Computed values

Sr2Zn2OSe2F2 (I4/mmm) by DFT-r2SCAN → crystallographic density Dx 5.488 g/cm3, mean nearest-neighbour (NN) spacing 2.395 angstrom, lattice constant a 4.094 angstrom, length of lattice vector c 18.70 angstrom, avg. NN distance at the Sr site (4 neighbors) 2.483 angstrom
BaSrSeSO8 (P3m1) by DFT-r2SCAN → minimum optical phonon frequency ω_min at the Γ point (imaginary modes negative) -67.70 1/cm, average electronic part of the relative permittivity 2.438, static refractive index n(0) averaged over directions 1.561, ne − no -0.021
RbH (P63/mmc) by AM05 → mean atomic volume 26.9 Å3/atom [measured: RbH (Fm-3m): volume 27.50 Å³/atom (diffraction)]
K2PbSnBi2 (P3m1) by PET-MAD-S 1.6 (machine-learned potential) (remark: without LO-TO splitting) → highest phonon wavenumber at q = 0 (without LO–TO splitting) 138 1/cm
Ca2Cu3Si (R-3m) by DFT-PBEsol → heat of formation -0.24 eV/atom
Zn3In2O6 (R3m), biaxially strained by +3% in the (0001) plane by DFT-HSE06 → computed bandgap energy 2.21 eV [measured: unstrained Zn3In2O6 (lamellar, wurtzite-type ZnO slabs interspersed with InO3 lamella, R-3m): band gap 2.6 eV]
V4InSiC2 (P-6m2) by MACE-MPA-0 (machine-learned potential) (remark: without LO-TO splitting) → highest phonon wavenumber at q = 0 (without LO–TO splitting) 507 1/cm
MnAu5 (P-62m) by DFT-HSE06 (remark: without LO-TO splitting) → highest phonon wavenumber at q = 0 (without LO–TO splitting) 162 1/cm
LiAgCu (Imm2), fixed AuAgCu cell by DFT-r2SCAN (remark: doubtful) → average vF 9.391 10⁵ m/s
Al5AsSb4 (R3m), at a pressure of 2 GPa by DFT-r2SCAN → lattice constant a 4.257 angstrom, length of lattice vector c 52.18 angstrom, crystallographic density Dx 4.239 g/cm3, mean nearest-neighbour (NN) spacing 2.582 angstrom, shortest As–X distance (X in the first shell) 2.447 angstrom, longest As–neighbour distance in the first coordination sphere 2.552 angstrom
CuAl2-type FeGe2, at a pressure of 3 GPa by MACE-MPA-0 (machine-learned potential) (remark: without LO-TO splitting) → highest phonon wavenumber at q = 0 (without LO–TO splitting) 265 1/cm
InAl7As5Bi3 (R3m), fixed InAl7As5Sb3 cell by PET-OMat-S+D3(BJ) (machine-learned potential) → minimum optical phonon frequency ω_min at the Γ point (imaginary modes negative) 19.13 1/cm
KMgCuS2 (P2/c), at a pressure of 4.5 GPa by mBJ → computed bandgap energy 2.54 eV
YAgSi (P63mc) by DFT (LDA) → mean atomic volume 19.2 Å3/atom
BeZn2HgTe4 (P-42m) by DFT (LDA) → harmonic average of the effective mass of holes over crystal directions 0.166 m₀
Sc2PbSnO6 (R3), biaxially strained by +1% in the (0001) plane by SG4 → mean atomic volume 13.1 Å3/atom